Q: What does r2SCAN give for CaSnSeO6 in P312?
A: The elastic constant C13 is 56.08 GPa, the elastic constant C33 is 124.8 GPa, the elastic constant C44 is 47.40 GPa, the Poisson's ratio (Hill average) is 0.283, the longitudinal speed of sound in a polycrystal is 6.280 km/s and the transverse speed of sound in a polycrystal is 3.456 km/s.

Q: What does r2SCAN give for Ru4Cu in I4/m, No. 87 ([100]–[001] shear strain: +3.6%)?
A: The mean distance to the nearest neighbour is 2.593 Å, the shortest distance from Cu to its first shell of neighbours is 2.572 Å and the longest distance from Cu to its first shell of neighbours is 2.724 Å.

Q: What does HSE06+D3(BJ) give for AlIn5N5As in P-6m2, No. 187?
A: The calculated band gap is 0.00 eV.

Q: What does MS1 give for RuPd8 in I4/mmm, No. 139?
A: The net moment is 0.59 μB per atom.

Q: What does rVV10 give for C2H8FN4O4P in Cc (-0.5% uniaxial strain along [001])?
A: The calculated smallest direct gap is 4.886 eV.

Q: What does GFN1-xTB (tight binding) give for In2Al3NP4 in R3m, No. 160?
A: The shear modulus (Hill average) is 26.40 GPa, the Young's modulus (Hill average) is 70.17 GPa, the elastic constant C11 is 103.0 GPa, the elastic constant C12 is 53.52 GPa, the elastic constant C13 is 43.64 GPa and the elastic constant C33 is 128.8 GPa.

Task: estimate the GLLB-SC result for Sr2Ca2Sb2S in I4/mmm, No. 139 ([001]–[110] shear strain: +2.25%).
Answer: hole mass (harmonic mean over directions) 0.436 m_e

Q: What does HSE06 give for Nb3TiC2Ge2 in P3m1?
A: The density of states within about 0.2 eV of the Fermi level is 0.387 states/eV per atom, the shear modulus (Hill average) is 98.65 GPa, the Young's modulus (Hill average) is 253.9 GPa, the elastic constant C11 is 284.1 GPa, the elastic constant C12 is 145.1 GPa and the elastic constant C13 is 155.3 GPa.

Q: What does HSE06+D3 give for C10H10Cl2CdN6O2 in P-1, No. 2 (+1.2% isotropic strain within the (001) plane)?
A: The calculated band gap is 3.92 eV.

Task: estimate the LDA result for CuAuInSn2 in P3m1, No. 156 (remark: without LO-TO splitting).
Answer: top optical phonon 193 cm⁻¹

Q: What does HSE06 give for Pd3In in Pm-3m, No. 221?
A: The density of states within about 0.2 eV of the Fermi level is 0.417 states/eV per atom and the mean Fermi velocity is 6.505 10⁵ m/s.

Task: estimate the PBEsol result for InGa2BSb4 in P-4m2.
Answer: volume 27.0 Å³ per atom

Q: What does MVS give for HfO2 in Pa-3?
A: The median energy of the optical transitions is 9.824 eV.

Task: estimate the HSE06 result for ZrPd in P4/nmm, No. 129.
Answer: density of states within about 0.2 eV of the Fermi level 0.530 states/eV per atom, mean Fermi velocity 3.190 10⁵ m/s, shear modulus (Hill average) 53.26 GPa, Young's modulus (Hill average) 140.8 GPa, elastic constant C11 173.9 GPa and elastic constant C12 122.0 GPa

Task: estimate the SevenNet-0 (machine-learned potential) result for BaPdBiO6 in P312.
Answer: bulk modulus 78 GPa

Task: estimate the AM05 result for Pd4Al in I4/m, No. 87.
Answer: density of states within about 0.2 eV of the Fermi level 0.606 states/eV per atom

Task: estimate the PBEsol result for Al2PAs in P-4m2.
Answer: mean electron mass 0.29 electron masses

Task: estimate the r2SCAN result for Sc2Al3P3S3 in Pmm2, No. 25.
Answer: volume 23.7 Å³ per atom

As measured, C18H10Cl2N2O4 (P21/c) at ambient pressure has a volume of 10.73 Å³/atom (305 K, diffraction).
Q: What does r2SCAN+D3(BJ) give for C18H10Cl2N2O4 in P2_1/c, No. 14 (pressurized to 1.5 GPa)?
A: The volume is 9.2 Å³ per atom.

Q: What does r2SCAN+rVV10 give for CuAg2Sn4 in C2/m?
A: The density of states within about 0.2 eV of the Fermi level is 0.341 states/eV per atom.

Task: estimate the mBEEF result for YGaB2O6 in R-3.
Answer: energy of formation -2.89 eV per atom

Task: estimate the PET-OMat-S (machine-learned potential) result for Cu7Ru in Fm-3m, No. 225.
Answer: volume 12.2 Å³ per atom

Task: estimate the WC result for FeRh2Ga in P4/mmm, No. 123.
Answer: density of states within about 0.2 eV of the Fermi level 0.746 states/eV per atom, mean Fermi velocity 2.722 10⁵ m/s, spin polarisation near the Fermi level -74.24 %, largest spin moment on one atom 3.070 μB, magnetocrystalline anisotropy (positive for an easy axis) 0.013 meV/atom and magnetocrystalline anisotropy per volume (positive for an easy axis) 0.153 MJ/m³

Q: What does r2SCAN give for ordered SnS0.2Se0.6Te0.2 in I4mm, No. 107 (+1% uniaxial strain parallel to [001])?
A: The calculated band gap is 0.22 eV.